First-principles data

γ-Si3N4 (Fd-3m) was studied in HSE06@PBE, where its theoretical smallest direct gap equals 4.858 eV. When it is measured, the band gap is 4.8 eV (cubic spinel, powder, soft X-ray absorption and emission spectroscopy).
Within DFT (PBE), a 2D slab of TaRhTe4 is found to have an ionization potential of 4.44 eV.
SnSi2Ge3 (P3m1) (+0.5% biaxial strain in the (0001) plane) was studied in DFT (r2SCAN), where its volume equals 23.8 Å³ per atom.
Within DFT (r2SCAN), ordered Ge0.25Si0.75 (Cmcm) is found to have a lattice constant a of 7.765 Å, a lattice constant b of 10.98 Å, a lattice constant c of 3.883 Å, a density of 3.148 g/cm³ and a mean distance to the nearest neighbour of 2.362 Å.
TaHf4C2N3 (R-3m) (+0.8% biaxial strain in the (0001) plane) was studied in DFT (PBEsol), where its density of states within about 0.2 eV of the Fermi level equals 0.284 states/eV per atom, its energy relative to the unstrained cell equals 2.223 meV/atom and its mean in-plane stress, positive in tension equals 4.052 GPa.
Within DFT (r2SCAN), V4C2AsCl (P-6m2) is found to have an energy of formation of -0.64 eV per atom.
tetragonal lanthanum oxyfluoride (-1.2% uniaxial strain along [110]) was studied in DFT (PBEsol), where its mean transverse strain equals 0.305 %.
Within DFT (r2SCAN), Y4Ti3SnO14 (R-3m) (+4.5% shear strain between [1-100] and [11-20]) is found to have a mean electron mass of 1.56 electron masses.
Tl4AgAlH8 (Cmmm) was studied in PET-MAD-S 1.6 (machine-learned potential) (remark: without LO-TO splitting), where its top optical phonon equals 1663 cm⁻¹.
A sheet of ReSeTe was studied in vdW-DF, where its theoretical band gap equals 0.00 eV.
Within DFT-LDA, a sheet of LiO4Cl is found to have a mean in-plane Young's modulus of the sheet of 23.26 N/m.
Within HSE06@PBE, InGaO3 (R3c) (+1.5% biaxial strain in the (11-20) plane) is found to have a theoretical band gap of 2.79 eV. In the lab, unstrained InGaO3 (β-Ga2O3 type, C2/m) shows a band gap of 3.3 eV (approximate).